Relaxed structures from a DFT study of Cr on Bi's site in SrBi2Ta2O9 (Cmc21)

They can include metastable forms and reference structures, such as a clean host or a free molecule. Learned potentials proposed many of the starting structures, and made any amorphous part.

A periodic cell (Bi15CrO72Sr8Ta16, atomic moments summing to 2.7 μB), relaxed in DD-RSH-CAM with forces of up to 0.19 eV/Å left:
112
Lattice="0 0 -11.1166 0 11.1055 -5.5583 12.5713 -2.7764 0" pbc="T T T"
O 10.552 8.318 -15.471
O 6.156 8.599 -15.115
O 3.889 7.325 -14.165
O 8.688 4.518 -14.148
O 0.023 6.673 -14.054
Ta 10.526 4.165 -14.029
Ta 2.068 6.918 -14.012
Sr 0.016 9.739 -14.04
Bi 7.494 6.74 -13.421
Bi 4.954 9.528 -13.414
Bi 4.963 3.846 -13.303
O 10.542 2.746 -12.698
O 2.17 5.457 -12.712
O 10.91 5.536 -12.699
O 1.7 8.282 -12.674
O 10.461 8.304 -12.702
O 6.312 5.347 -12.318
O 6.217 8.17 -12.344
O 6.096 2.476 -12.129
O 8.688 1.021 -11.389
O 0.017 9.96 -11.367
Sr 12.561 -1.438 -11.251
Ta 10.519 1.359 -11.255
O 0.046 4.371 -11.328
O 8.681 6.532 -11.346
Sr 0.008 6.901 -11.26
Ta 10.516 6.925 -11.261
O 3.909 9.317 -11.32
Ta 2.065 9.699 -11.254
O 3.907 3.493 -11.156
Ta 2.071 4.101 -11.222
Bi 7.406 -1.032 -10.662
Bi 7.596 4.437 -10.606
Bi 5.025 7.175 -10.646
Cr 5.121 2.026 -10.422
O 2.131 5.551 -9.953
O 1.993 -0.033 -9.937
O 10.914 -0.01 -9.92
O 1.605 2.772 -9.893
O 10.545 2.768 -9.924
O 10.933 5.549 -9.926
O 1.671 8.333 -9.908
O 10.547 8.323 -9.915
O 6.211 0.466 -9.697
O 6.26 8.524 -9.55
O 6.345 5.775 -9.527
O 6.267 3.091 -9.425
O 3.905 1.744 -8.906
O 8.667 -0.984 -8.596
O 8.714 4.545 -8.599
O 0.028 6.672 -8.563
O 3.905 7.307 -8.604
Ta 10.472 -1.375 -8.479
O 0.031 1.153 -8.495
Ta 2.101 1.381 -8.513
Sr 0.005 4.14 -8.456
Ta 10.541 4.168 -8.472
Ta 2.069 6.934 -8.472
Sr 0.002 9.727 -8.481
Bi 7.42 1.283 -7.953
Bi 4.996 9.504 -7.92
Bi 5.013 4.092 -7.828
Bi 7.555 6.801 -7.85
O 2.167 -0.054 -7.183
O 2.11 5.498 -7.169
O 10.887 -0.02 -7.137
O 1.803 2.722 -7.133
O 10.546 2.753 -7.143
O 10.923 5.527 -7.143
O 1.664 8.274 -7.13
O 10.465 8.304 -7.141
O 6.289 -0.147 -6.839
O 6.165 2.631 -6.76
O 6.334 5.408 -6.775
O 6.234 8.167 -6.778
O 8.667 1.024 -5.799
O 0.025 4.345 -5.797
O 8.688 6.505 -5.799
O 12.561 7.143 -5.802
O 3.873 9.277 -5.828
Sr 0.015 1.38 -5.731
Ta 10.488 1.356 -5.701
O 3.925 3.82 -5.731
Ta 2.074 4.133 -5.682
Sr 0.004 6.881 -5.695
Ta 10.519 6.912 -5.691
Ta 2.051 9.662 -5.69
Bi 7.536 -1.115 -5.127
Bi 4.976 1.633 -5.069
Bi 4.99 7.186 -5.095
Bi 7.523 4.39 -5.038
O 2.061 0.018 -4.389
O 10.914 -0.006 -4.366
O 10.561 2.777 -4.365
O 10.926 5.537 -4.354
O 2.038 5.567 -4.381
O 1.685 2.769 -4.349
O 1.658 8.31 -4.345
O 6.303 0.203 -4.023
O 6.315 5.769 -3.987
O 6.206 2.958 -3.891
O 8.684 -0.978 -3.067
O 0.008 1.156 -2.968
O 3.89 1.752 -3.025
Ta 10.497 -1.378 -2.918
Ta 2.048 1.37 -2.9
Sr 0.009 4.151 -2.927
Bi 7.451 1.225 -2.274
O 2.069 -0.068 -1.608
O 10.916 -0.021 -1.578
O 1.707 2.737 -1.562
O 6.306 -0.236 -1.311

A periodic cell (Bi15CrO72Sr8Ta16, charge -1, atomic moments summing to 3.5 μB), relaxed in DD-RSH-CAM with forces of up to 0.15 eV/Å left:
112
Lattice="0 0 -11.1166 0 11.1055 -5.5583 12.5713 -2.7764 0" pbc="T T T"
O 1.644 8.363 -15.465
O 10.496 8.361 -15.498
O 6.265 8.432 -15.097
O 3.873 7.292 -14.189
O 12.545 3.957 -14.126
O 8.654 4.542 -14.135
Ta 10.485 4.199 -14.026
Ta 2.04 6.959 -14.042
Sr 0 9.76 -14.024
Bi 5.058 9.564 -13.468
Bi 5.01 3.978 -13.367
Bi 7.528 6.738 -13.438
O 1.706 2.764 -12.67
O 10.508 2.77 -12.709
O 1.986 5.532 -12.737
O 10.877 5.554 -12.692
O 1.661 8.306 -12.682
O 10.532 8.312 -12.708
O 6.279 2.64 -12.357
O 6.3 5.416 -12.322
O 6.251 8.184 -12.332
O 8.637 1.053 -11.358
O 3.907 3.998 -11.4
O 8.664 6.598 -11.376
O 3.88 9.367 -11.373
O 12.547 1.585 -11.302
Sr 12.562 4.138 -11.255
O 12.55 7.159 -11.322
Ta 2.053 9.71 -11.255
Sr -0.001 1.412 -11.234
Ta 10.47 1.395 -11.242
Ta 2.081 4.172 -11.243
Ta 10.503 6.938 -11.24
Cr 5.961 1.427 -10.817
Bi 5.02 7.152 -10.654
Bi 7.587 -1.278 -10.575
Bi 7.565 4.381 -10.623
O 2.071 0.038 -9.93
O 10.833 0.026 -9.911
O 1.76 2.796 -9.89
O 10.471 2.825 -9.933
O 2.007 5.608 -9.946
O 10.884 5.573 -9.913
O 1.645 8.352 -9.904
O 10.508 8.368 -9.932
O 6.295 5.713 -9.556
O 6.329 0.032 -9.466
O 6.397 2.895 -9.513
O 6.232 8.499 -9.537
O 12.548 -1.576 -8.569
O 8.665 -1.082 -8.587
O 8.671 4.597 -8.588
O 3.871 7.341 -8.597
Ta 10.535 -1.371 -8.457
Ta 2.137 1.419 -8.463
Sr 12.569 1.401 -8.483
O 12.542 3.94 -8.536
Ta 10.503 4.191 -8.458
Ta 2.049 6.97 -8.464
Sr 12.564 6.981 -8.474
O 3.916 1.768 -8.308
Bi 5.052 3.815 -8.024
Bi 7.55 1.17 -7.861
Bi 7.512 6.731 -7.86
Bi 5.025 9.564 -7.813
O 1.997 -0.04 -7.169
O 10.451 2.766 -7.15
O 2.042 5.519 -7.17
O 10.481 8.315 -7.16
O 10.852 0.003 -7.133
O 1.621 2.761 -7.119
O 10.898 5.556 -7.131
O 1.643 8.312 -7.12
O 6.283 2.613 -6.763
O 6.291 5.383 -6.772
O 6.25 8.194 -6.752
O 6.305 -0.166 -6.742
O 8.654 1.006 -5.789
O 12.531 1.627 -5.775
O 3.867 3.737 -5.79
O 8.662 6.594 -5.824
O 12.563 7.206 -5.776
O 3.869 9.302 -5.825
Sr 12.563 -1.404 -5.697
Ta 10.491 1.391 -5.677
Ta 2.059 4.141 -5.704
Sr 12.562 4.149 -5.689
Ta 10.496 6.944 -5.691
Ta 2.051 9.728 -5.683
Bi 7.518 -1.209 -5.085
Bi 5 1.609 -5.117
Bi 7.501 4.345 -5.129
Bi 5.02 7.091 -5.105
O 2.016 0.04 -4.391
O 10.468 2.809 -4.368
O 2.022 5.591 -4.403
O 10.874 5.578 -4.36
O 10.877 0.019 -4.349
O 1.633 2.803 -4.341
O 6.298 0.15 -3.961
O 6.273 2.903 -4.004
O 6.303 5.697 -3.994
O 3.875 1.758 -3.085
O 12.556 -1.59 -2.963
O 8.649 -1.014 -3.024
Ta 10.486 -1.359 -2.904
Ta 2.052 1.412 -2.914
Sr 12.562 1.418 -2.9
Bi 7.529 1.218 -2.401
O 2.063 -0.036 -1.615
O 10.849 0.005 -1.573
O 6.289 -0.05 -1.135

A periodic cell (Bi15CrO72Sr8Ta16, charge +2, atomic moments summing to 0.9 μB), relaxed in HSE06 with forces of up to 0.28 eV/Å left:
112
Lattice="0 0 -11.1166 0 11.1055 -5.5583 12.5713 -2.7764 0" pbc="T T T"
Bi 7.701 9.283 -16.562
O 10.544 8.38 -15.501
O 1.667 8.336 -15.434
O 6.263 8.497 -15.197
O 0.012 6.666 -14.062
O 3.92 7.348 -14.142
Ta 10.482 4.158 -13.991
O 8.639 4.536 -14.05
Ta 2.058 6.939 -14.011
Sr 0.001 9.745 -14.025
Bi 4.972 3.921 -13.464
Bi 7.531 6.688 -13.439
Bi 4.942 9.437 -13.39
O 1.677 2.732 -12.665
O 10.473 2.697 -12.724
O 2.19 5.47 -12.718
O 1.687 8.288 -12.661
O 10.427 8.253 -12.73
O 10.9 5.508 -12.648
O 6.295 5.337 -12.299
O 6.23 8.124 -12.314
O 6.041 2.56 -12.135
O 3.928 9.27 -11.379
O 8.634 1.013 -11.315
O 0.026 4.429 -11.344
O 8.647 6.451 -11.311
Ta 10.486 6.924 -11.254
Ta 2.068 9.718 -11.254
O 0.02 9.968 -11.34
Sr 12.546 -1.447 -11.227
Ta 10.453 1.346 -11.234
O 3.864 3.522 -11.193
Ta 1.969 4.144 -11.227
Sr 12.566 4.17 -11.226
O 4.797 0.68 -10.767
Bi 7.594 4.335 -10.711
Bi 5.007 7.08 -10.665
Cr 4.937 2.207 -10.55
O 10.484 2.816 -9.958
O 10.463 8.363 -9.951
O 2.053 0.011 -9.932
O 10.908 0.026 -9.871
O 1.549 2.797 -9.888
O 2.114 5.579 -9.944
O 10.902 5.586 -9.874
O 1.707 8.352 -9.885
O 6.234 2.828 -9.538
O 6.302 5.611 -9.544
O 6.277 8.393 -9.516
O 3.868 2.011 -8.837
O 8.617 -1.033 -8.638
O 8.644 4.53 -8.605
Ta 10.427 -1.37 -8.469
O 0.035 1.147 -8.456
Ta 2.073 1.415 -8.503
O 12.557 3.917 -8.535
Ta 10.508 4.158 -8.479
Sr 12.57 6.941 -8.453
Ta 2.081 6.956 -8.452
O 3.929 7.312 -8.527
Sr 12.553 1.381 -8.423
Bi 7.586 6.622 -7.979
Bi 5.004 9.472 -7.858
Bi 5.026 3.986 -7.798
Bi 7.613 1.198 -7.73
O 2.223 -0.04 -7.182
O 10.46 2.712 -7.183
O 2.083 5.491 -7.164
O 10.493 8.281 -7.163
O 10.831 -0.044 -7.094
O 1.749 2.741 -7.092
O 10.809 5.508 -7.083
O 1.649 8.277 -7.107
O 6.264 -0.151 -6.824
O 6.303 8.083 -6.76
O 6.322 2.647 -6.684
O 6.358 5.388 -6.728
O 8.622 1.052 -5.838
O 12.544 1.609 -5.768
O 3.953 3.821 -5.754
O 12.567 7.136 -5.769
O 3.881 9.158 -5.831
Sr 0 1.385 -5.712
Ta 10.526 1.382 -5.673
Ta 2.101 4.138 -5.679
O 8.615 6.771 -5.722
Sr 0 6.926 -5.672
Ta 10.509 6.905 -5.669
Ta 2.079 9.685 -5.677
Bi 5.008 1.524 -5.052
Bi 7.506 4.31 -5.053
Bi 4.949 7.077 -5.1
Bi 7.517 -1.241 -5.042
O 2.115 0.038 -4.394
O 10.468 2.825 -4.386
O 2.084 5.592 -4.386
O 10.852 0.029 -4.324
O 1.683 2.8 -4.33
O 10.856 5.562 -4.308
O 6.255 0.096 -3.951
O 6.237 2.915 -3.902
O 6.254 5.655 -3.922
O 8.648 -1.022 -3.016
O -0.001 1.144 -3.002
O 3.91 1.771 -3.04
Ta 10.5 -1.393 -2.907
Ta 2.065 1.385 -2.893
Sr 12.563 1.377 -2.906
Bi 7.459 1.128 -2.125
O 2.088 -0.082 -1.618
O 10.88 -0.044 -1.53
O 6.492 -0.455 -1.15

A periodic cell (Bi15CrO72Sr8Ta16, charge +2, atomic moments summing to 1 μB), relaxed in DD-RSH-CAM with forces of up to 0.32 eV/Å left:
112
Lattice="0 0 -11.1166 0 11.1055 -5.5583 12.5713 -2.7764 0" pbc="T T T"
Bi 7.71 9.276 -16.539
O 1.646 8.316 -15.456
O 10.59 8.34 -15.479
O 6.264 8.502 -15.215
O 3.895 7.316 -14.184
O 8.657 4.508 -14.091
O 0.005 6.675 -14.066
Ta 10.496 4.155 -13.992
Ta 2.038 6.932 -14.016
Sr 0.001 9.746 -14.037
Bi 4.996 3.924 -13.429
Bi 7.536 6.685 -13.398
Bi 4.969 9.438 -13.356
O 10.501 2.743 -12.684
O 2.153 5.476 -12.723
O 10.905 5.535 -12.693
O 1.681 8.288 -12.683
O 10.446 8.294 -12.697
O 6.317 5.318 -12.307
O 6.228 8.104 -12.313
O 6.033 2.537 -12.142
O 0.027 4.41 -11.356
O 3.908 9.281 -11.398
O 8.662 1.04 -11.331
O 8.664 6.461 -11.335
Ta 10.499 6.922 -11.254
Ta 2.053 9.709 -11.256
O 0.012 9.949 -11.346
Sr 12.55 -1.458 -11.244
Ta 10.48 1.346 -11.235
O 3.873 3.584 -11.199
Ta 1.961 4.146 -11.229
Sr 12.564 4.16 -11.244
O 4.827 0.64 -10.731
Bi 7.606 4.365 -10.663
Bi 5.013 7.105 -10.599
Cr 4.929 2.296 -10.52
O 2 -0.02 -9.931
O 10.926 -0.001 -9.915
O 1.563 2.789 -9.91
O 10.537 2.769 -9.916
O 2.076 5.571 -9.946
O 10.911 5.555 -9.916
O 1.698 8.337 -9.907
O 10.488 8.318 -9.914
O 6.217 2.931 -9.527
O 6.332 5.672 -9.54
O 6.259 8.439 -9.5
O 3.848 1.943 -8.892
O 8.645 -1.083 -8.722
O 8.665 4.525 -8.607
Ta 10.44 -1.375 -8.481
O 0.032 1.169 -8.473
Ta 2.062 1.403 -8.507
O 12.562 3.941 -8.537
Ta 10.521 4.159 -8.476
Sr 12.566 6.939 -8.47
Ta 2.061 6.951 -8.451
O 3.908 7.306 -8.541
Sr 12.555 1.377 -8.438
Bi 7.591 6.632 -7.93
Bi 5.015 9.478 -7.792
Bi 7.579 1.196 -7.702
Bi 5.03 3.995 -7.747
O 2.17 -0.036 -7.184
O 2.04 5.498 -7.16
O 10.81 -0.013 -7.142
O 1.769 2.741 -7.116
O 10.495 2.758 -7.143
O 10.807 5.543 -7.127
O 1.642 8.283 -7.126
O 10.547 8.319 -7.134
O 6.279 -0.185 -6.809
O 6.306 8.093 -6.754
O 6.288 2.619 -6.692
O 6.376 5.365 -6.743
O 8.631 1.075 -5.854
O 12.542 1.567 -5.784
O 12.562 7.112 -5.776
O 3.854 9.17 -5.83
Sr 12.567 -1.399 -5.732
Ta 10.529 1.376 -5.677
O 3.929 3.833 -5.745
Ta 2.081 4.128 -5.679
Sr 12.563 4.129 -5.688
O 8.636 6.795 -5.741
Ta 10.529 6.9 -5.67
Ta 2.054 9.671 -5.676
Bi 4.952 7.079 -5.059
Bi 7.524 -1.231 -4.981
Bi 5.006 1.518 -5.002
Bi 7.513 4.315 -5.006
O 2.088 0.017 -4.396
O 10.832 -0.003 -4.365
O 1.669 2.78 -4.351
O 10.515 2.773 -4.35
O 10.85 5.532 -4.35
O 2.021 5.571 -4.389
O 6.282 0.127 -3.937
O 6.217 2.94 -3.91
O 6.28 5.682 -3.933
O 3.888 1.742 -3.055
O 12.569 -1.608 -3.011
O 8.659 -1.052 -3.003
Ta 10.508 -1.394 -2.902
Ta 2.045 1.375 -2.896
Sr 12.563 1.374 -2.925
Bi 7.453 1.151 -2.073
O 2.039 -0.07 -1.607
O 10.888 -0.013 -1.57
O 1.689 2.736 -1.565
O 6.479 -0.421 -1.101
